DFT results

Task: estimate the MS1 result for monoclinic Cd3Hg3Se5Te (C2/m).
Answer: density of states within about 0.4 eV of the Fermi energy 0.319 states/eV per atom

Q: What does MS1 give for orthorhombic ZrCoGe (Pnma) (+1% biaxial strain in the (001) plane)?
A: The density of states within about 0.4 eV of the Fermi energy is 0.655 states/eV per atom.

Q: What does r2SCAN give for triclinic FeCo3Pd (P1) (P1 order)?
A: The density of states within about 0.4 eV of the Fermi energy is 0.823 states/eV per atom, the spin polarisation in the vicinity of the Fermi level is -69.56 % and the maximum site-projected spin moment is 2.939 Bohr magnetons.

Task: estimate the r2SCAN result for rhombohedral SrCr4Se8 (R-3m) (spins ferromagnetic).
Answer: density of states within about 0.4 eV of the Fermi energy 0.398 states/eV per atom, spin polarisation in the vicinity of the Fermi level 65.63 % and maximum site-projected spin moment 3.041 Bohr magnetons

Q: What does r2SCAN+D3(BJ) give for trigonal CdGeTeO6 (P-31m) (-1% biaxial strain in the (0001) plane)?
A: The density of states within about 0.4 eV of the Fermi energy is 0.542 states/eV per atom, the strain energy is 3.045 meV atom⁻¹ and the average of the two in-plane principal stresses (tension taken as positive) is -3.709 GPa.

Q: What does r2SCAN give for triclinic Co4Pd5PtNi2 (P1) (P1 order with 35% unlike pairs)?
A: The density of states within about 0.4 eV of the Fermi energy is 0.852 states/eV per atom, the spin polarisation in the vicinity of the Fermi level is -64.74 %, the maximum site-projected spin moment is 2.175 Bohr magnetons and the relative energy vs. the P1 ordering with 40% heteroatomic pairs is -1.871 meV atom⁻¹.

Q: What does EV93 give for Sn3Bi2Se3Te3 (C2/m) (+3% biaxial strain in the (010) plane)?
A: The density of states within about 0.4 eV of the Fermi energy is 0.307 states/eV per atom.

Q: What does r2SCAN+rVV10 give for Hf2ZrSnTe6S2 (P2/m)?
A: The density of states within about 0.4 eV of the Fermi energy is 0.240 states/eV per atom.

Task: estimate the vdW-DF3-opt1 result for orthorhombic WPdSi (Pnma).
Answer: density of states within about 0.4 eV of the Fermi energy 0.615 states/eV per atom

Task: estimate the r2SCAN+rVV10 result for monoclinic Al3B3N5As (Cm).
Answer: density of states within about 0.4 eV of the Fermi energy 0.086 states/eV per atom

Q: What does r2SCAN+D3(BJ) give for trigonal Sn2Ta2SSe7 (P3m1)?
A: The density of states within about 0.4 eV of the Fermi energy is 0.328 states/eV per atom.

Q: What does r2SCAN give for Pd3Zn8 (C2/m)?
A: The density of states within about 0.4 eV of the Fermi energy is 0.248 states/eV per atom.

Task: estimate the PBEsol result for cubic Co4CuSe8 (F-43m) (+2.4% uniaxial strain along [001]).
Answer: density of states within about 0.4 eV of the Fermi energy 0.554 states/eV per atom, strain energy 1.759 meV atom⁻¹ and uniaxial stress σ (positive in tension) 1.389 GPa

Task: estimate the r2SCAN+SOC result for rhombohedral Y5Ti3N8 (R-3m) (-0.8% uniaxial strain along [1-100]).
Answer: density of states within about 0.4 eV of the Fermi energy 0.275 states/eV per atom

Q: What does r2SCAN give for rhombohedral FeCu2Al4 (R-3m) (R-3m order with 50% unlike pairs) (remark: doubtful: the average over energy may be far from the value at the Fermi level itself, and can even change the other way)?
A: The density of states within about 0.4 eV of the Fermi energy is 0.400 states/eV per atom.

Task: estimate the BEEF-vdW result for cubic Co2FeSi (Pm-3m).
Answer: density of states within about 0.4 eV of the Fermi energy 0.764 states/eV per atom, spin polarisation in the vicinity of the Fermi level -50.37 %, maximum site-projected spin moment 2.848 Bohr magnetons and relative energy vs. Fm-3m ordering 52.17 meV atom⁻¹
When Co2FeSi (L2_1 full Heusler, Fm-3m) is measured, the ordered moment is 2.6 μB (for Fe, 300 K, XMCD at L2).